DFT results

formula, symmetry, system, method, remark, result, observed
CsI2, "C2/m, no. 12", +1% biaxial strain in the (100) plane, HSE06 hybrid DFT, -, calculated band gap E_g 2.33 eV, -
Mn3TaGe2C2, "P3m1, no. 156", -, AM05, -, N(E) within ~0.2 eV of E_F 0.479 states/eV per atom; spin polarization near the Fermi level -23.76 %; largest single-site spin moment (m_max) 2.002 μB, -
As2S3, "Pnma, no. 62", -, DFT-LDA, -, atomic volume 19.9 Å3/atom, As2S3 (P21/c): volume 23.14 Å³/atom (diffraction)
AuLiF4, "I4/mcm, no. 140", -, r2SCAN meta-GGA, -, softest optical mode frequency at q = 0 (negative if unstable) -97.39 cm-1, -
SbTe5, "P2/m, no. 10", -, DFT (PBEsol), -, N(E) within ~0.4 eV of E_F 0.482 states/eV per atom, -
Sr2CuRuFe2Si4, C222, -, HSE06 hybrid DFT, -, net spin moment 0.62 Bohr magnetons per atom, -
CdPt3, "P4/mmm, no. 123", -, rev-vdW-DF2, -, formation enthalpy -0.13 eV per atom, -
SrSF6, "C2, no. 5", -, HISS+SOC, -, calculated smallest valence-to-conduction band gap at the same k-point 7.264 eV, -
Ru3W, "Pmmn, no. 59", -, DFT (PBEsol), without LO-TO splitting, maximum zone-center phonon frequency (no LO-TO splitting) 237 cm-1, -
ordered Mg0.5Zn0.5O, "R3m, no. 160", at 2.5 GPa, r2SCAN meta-GGA, -, mean phonon thermal conductivity κ_ph at a temperature of 300 K 45.40 W/m-K; κ_lat ⊥ c at room temperature 50.75 W/m-K; κ_L along the c axis at room temperature 34.70 W/m-K; mean κ_lat of the monoisotopic crystal at room temperature 49.88 W/m-K, -
Mo2Nb, "Cmcm, no. 63", -, r2SCAN meta-GGA, -, softest optical mode frequency at q = 0 (negative if unstable) 139.9 cm-1, -
PdV2BaO8, "P-3, no. 147", -, r2SCAN+D3(BJ)-ATM, -, low-frequency dielectric constant 11.3, -
YPSe4, P-1, at 1 GPa, r2SCAN+D3(BJ), -, calculated band gap E_g 1.37 eV, -
Ga5N4P, "Imm2, no. 44", -, GFN1-xTB (tight binding), -, Θ_D (elastic) 417.9 K, -
β-cristobalite-type GeO2, "I-42d, no. 122", +2% biaxial strain in the (001) plane, PET-OMat-S (machine-learned potential), -, mean phonon thermal conductivity κ_ph at a temperature of 300 K 15.56 W/m-K; κ_lat ⊥ c at room temperature 17.61 W/m-K; κ_L along the c axis at room temperature 11.48 W/m-K; mean κ_lat of the monoisotopic crystal at room temperature 15.90 W/m-K, "GeO2 (P42/mnm): thermal conductivity 52.9 W/(m K) (film, 1100 nm, along c, 300 K, time-domain thermoreflectance)"
SnAs, "P63/mmc, no. 194", -, DFT (PBEsol), without LO-TO splitting, maximum zone-center phonon frequency (no LO-TO splitting) 184 cm-1, -
Ge2BiSbTe5, "Cm, no. 8", -, PET-OMat-S (machine-learned potential), -, atomic volume 33.3 Å3/atom, -
AuRb2Cs2IBr2, "Cmmm, no. 65", -, HSE06 hybrid DFT, doubtful: it includes the strain energy of another functional's geometry, enthalpy of mixing ΔH_mix from the Cmmm end members Cs2Rb2AuBr3 and Cs2Rb2AuI3 10.23 meV atom⁻¹, -
ScBr2I, "Cmcm, no. 63", -, DFT (PBEsol), -, ρ_calc 4.317 g/cm³; mean nearest-neighbour (NN) spacing 2.716 Å; unit-cell parameter a 3.584 Å; lattice constant b 13.15 Å; cell length c 10.82 Å; ⟨d⟩ from the Sc site to its 9 NNs 3.086 Å, -
InRh2Ta2, "I4/mmm, no. 139", -, r2SCAN meta-GGA, -, formation enthalpy -0.48 eV per atom, -
Zr2Lu3YP6, "Amm2, no. 38", -, PET-OMAD-S (machine-learned potential), -, atomic volume 19.6 Å3/atom, -
Al2GaSb3, "I-4m2, no. 119", at 0.5 GPa, GW (G0W0@r2SCAN), -, calculated band gap E_g 1.54 eV, -
SnZnCa2N, "P4/mmm, no. 123", on the lattice of Ca2MgSnN, DFT (PBEsol), -, N(E) within ~0.2 eV of E_F 0.574 states/eV per atom; unscreened plasma energy averaged over polarisation directions 3.880 eV; intraband plasma frequency ω_p (E ∥ ab) 3.017 eV; Drude plasma energy ħω_p along the c axis 5.192 eV; ρ × λ (directional average) 16.37 10⁻¹⁶ Ω m²; product of resistivity and electron mean free path in the ab plane 22.42 10⁻¹⁶ Ω m², -
V2ZrTiN4, "P3m1, no. 156", -, DFT (PBEsol), -, C33 528.3 GPa; C44 109.9 GPa; VRH Poisson's ratio 0.368, -
Fe2AsPTe2, "P-1, no. 2", -, r2SCAN meta-GGA, -, maximum zone-centre vibrational frequency of the computational cell 402.1 cm-1; enthalpy of mixing ΔH_mix from the P21/c end members FePTe and FeAsTe 6.735 meV atom⁻¹, -
InLaCN2O2, "P3m1, no. 156", -, DFT (PBEsol), -, formation enthalpy -1.35 eV per atom, -
TiMo2Si3, "Amm2, no. 38", -1.5% uniaxial strain along [010], DFT (PBEsol), -, N(E) within ~0.2 eV of E_F 0.157 states/eV per atom; ΔE vs. the undeformed cell 3.185 meV atom⁻¹; σ_uniaxial (tensile > 0) -4.936 GPa, -
CuPt2W, "P4/mmm, no. 123", -0.75% biaxial strain in the (100) plane, TM, -, atomic volume 14.1 Å3/atom, -
NbLuO4, "F-43m, no. 216", -, r2SCAN+D3(BJ), -, CBM effective mass 0.98 m₀, -
In2SrP2, "R-3m, no. 166", -, PET-OMAD-S (machine-learned potential), -, Hill-averaged shear modulus G_H 36.19 GPa; Young's modulus (Voigt–Reuss–Hill average) 88.67 GPa; C11 108.9 GPa; C12 25.18 GPa; C13 29.26 GPa; C33 98.72 GPa, -
ordered Sn0.5Ge0.5, "P3m1, no. 156", at 1.5 GPa, DFT (PBEsol), without LO-TO splitting, maximum zone-center phonon frequency (no LO-TO splitting) 239 cm-1, -
CaSr2Se3, "P-3m1, no. 164", -, DD-RSH-CAM, -, calculated smallest valence-to-conduction band gap at the same k-point 4.301 eV, -